DFT results

formula; symmetry; system; theory; remark; result; measured
ScYN2; P4/nmm; -; SCAN; -; reciprocal of the direction-averaged inverse hole effective mass 0.371 m₀; -
rhombohedral BaTiO3; R3m; -3% uniaxial strain along [0001]; PBEsol; -; "reciprocal of the direction-averaged inverse hole effective mass 1.180 m₀; E_strained − E_unstrained 9.798 meV atom⁻¹; tension-positive uniaxial stress -8.247 GPa"; -
Ga2AlP3; P3m1; -; PBEsol; -; reciprocal of the direction-averaged inverse hole effective mass 0.242 m₀; -
cubic Rb2Se; -; -1.5% biaxial strain in the (001) plane; r²SCAN; doubtful; reciprocal of the direction-averaged inverse hole effective mass 2.522 m₀; -
Rb2Sb2Al2O7; P-3m1; -; r2SCAN+rVV10; -; reciprocal of the direction-averaged inverse hole effective mass 3.865 m₀; -
γ-CuBr; F-43m; -; GFN1-xTB (tight binding); -; reciprocal of the direction-averaged inverse hole effective mass 2.054 m₀; hole mass = 1.4 m_e (weighted average)
Ca2AsI; R-3m; -; LDA; -; reciprocal of the direction-averaged inverse hole effective mass 0.534 m₀; -
rocksalt BaS; Fm-3m; +1% biaxial strain in the (001) plane; PBE; -; "reciprocal of the direction-averaged inverse hole effective mass 0.588 m₀; E_strained − E_unstrained 2.043 meV atom⁻¹; direction-averaged in-plane stress σ_ip (positive for tension) 0.934 GPa"; -
zinc-blende CdTe; F-43m; -1.5% biaxial strain in the (110) plane, other dimensions held; PBE; -; reciprocal of the direction-averaged inverse hole effective mass 0.163 m₀; unstrained CdTe (F-43m): hole mass = 0.72 mₑ (of the heavy hole)
MgTe; F-43m; -; r²SCAN; -; reciprocal of the direction-averaged inverse hole effective mass 0.461 m₀; -
InAl2P2As; I-4m2; -; LDA; -; reciprocal of the direction-averaged inverse hole effective mass 0.231 m₀; -
fluorite-type SrF2; -; +1.5% biaxial strain in the (110) plane, other dimensions held; vdW-DF-cx; doubtful; reciprocal of the direction-averaged inverse hole effective mass 2.181 m₀; -
zincblende Si0.5Ge0.5; -; -; r²SCAN; -; reciprocal of the direction-averaged inverse hole effective mass 0.158 m₀; -
ZrCoBi; F-43m; -; r²SCAN; -; reciprocal of the direction-averaged inverse hole effective mass 1.165 m₀; -
HfSiC2; R3m; -2.4% biaxial strain in the (0001) plane; r²SCAN; doubtful; reciprocal of the direction-averaged inverse hole effective mass 1.193 m₀; -
Li2O; Fm-3m; -; GLLB-SC; -; reciprocal of the direction-averaged inverse hole effective mass 1.051 m₀; -
ordered Sc0.5In0.5N; P4/mmm; at 6 GPa; PBEsol; doubtful; reciprocal of the direction-averaged inverse hole effective mass 0.505 m₀; -
AlGaN2; R-3m; -; optB86b-vdW; doubtful; reciprocal of the direction-averaged inverse hole effective mass 0.885 m₀; -
GeC; R-3m; +3% uniaxial strain along [1-100], other dimensions held; PBEsol; -; "reciprocal of the direction-averaged inverse hole effective mass 0.287 m₀; E_strained − E_unstrained 11.79 meV atom⁻¹; tension-positive uniaxial stress 10.66 GPa"; -
GaP; -; -2.25% biaxial strain in the (001) plane; r²SCAN; -; "reciprocal of the direction-averaged inverse hole effective mass 0.229 m₀; E_strained − E_unstrained 10.22 meV atom⁻¹; direction-averaged in-plane stress σ_ip (positive for tension) -3.636 GPa"; unstrained GaP (F-43m): hole mass = 0.6 m_e (weighted average)
KO3Br; R3m; -; GLLB-SC; -; reciprocal of the direction-averaged inverse hole effective mass 1.210 m₀; -
wurtzite ZnSe; P63mc; -; mBJ; -; reciprocal of the direction-averaged inverse hole effective mass 0.449 m₀; ZnSe (zincblende, F-43m): hole mass = 0.6 m_e
hexagonal K3Sb; -; -; PBE+D3; doubtful; reciprocal of the direction-averaged inverse hole effective mass 1.441 m₀; -
ScGa2AlN4; Cmmm; -; PBEsol; doubtful; reciprocal of the direction-averaged inverse hole effective mass 0.417 m₀; -